DFT results

[DFT (r2SCAN)] tetragonal ZnP2, ε_[001] = -0.75%, uniaxial: static dielectric constant ε_0 = 10 [observed: unstrained ZnP2 (P21/c): static permittivity = 9.3 (along c)]
[hybrid DFT (HSE06)] WMoSi2 (P21/m): computed band gap = 0.0 eV
[vdW-DF-C09] KTlAu4Nb2S8 (Pm) (remark: doubtful): conduction-band effective mass = 0.69 m_0
[DFT (r2SCAN)] ScZrAl4 (F-43m): ρ_calc = 3.809 g/cc, mean nearest-neighbor separation = 2.812 Å, cell length a = 7.523 Å, ⟨d_NN⟩ (Zr site, 16-fold coordination) = 3.153 Å
[DFT (r2SCAN)] trigonal BaSi2, under 1 GPa pressure: cell length a = 4.035 Å, c lattice constant = 5.331 Å, ρ_calc = 4.275 g/cc, mean nearest-neighbor separation = 2.714 Å, shortest Ba–X distance (X in the first shell) = 3.296 Å, first-shell Ba bond distance (max.) = 3.296 Å [observed: BaSi2 (high-pressure form, EuGe2 type, P-3m1): a = 4.047, c = 5.33 Å (X-ray diffraction), density = 4.26 g/cm³]
[DFT (r2SCAN)] Ni5AuSn6 (R-3), -1.5% biaxial strain in the (0001) plane: lowest zone-centre optic mode frequency (negative when imaginary) = 68.55 1/cm
[rVV10] InGa7Se6S2 (P3m1), ε_[11-20] = +2%, uniaxial: lowest zone-centre optic mode frequency (negative when imaginary) = 11.94 1/cm
[PET-OMAD-S (machine-learned potential)] LaPdGaZn (R3m) (remark: without LO-TO splitting): highest optical phonon frequency at Γ = 199 1/cm
[hybrid DFT (HSE06)] RhPt (P4/nmm): computed band gap = 0.0 eV
[vdW-DF-cx] La2Pt (I4/mcm), in the La2Ni lattice: density of states within about 0.2 eV of the Fermi energy = 1.051 states/eV per atom
[BLYP] ordered Mg0.5Cd0.5S (I-42d) (remark: doubtful: it includes the strain energy of another functional's geometry): enthalpy of formation = -1.1 eV/atom
[HISS] Ag2B2SeTe3 (C2): computed smallest valence-to-conduction band gap at the same k-point = 2.075 eV, directionally averaged hole effective mass (harmonic mean) = 0.253 m_0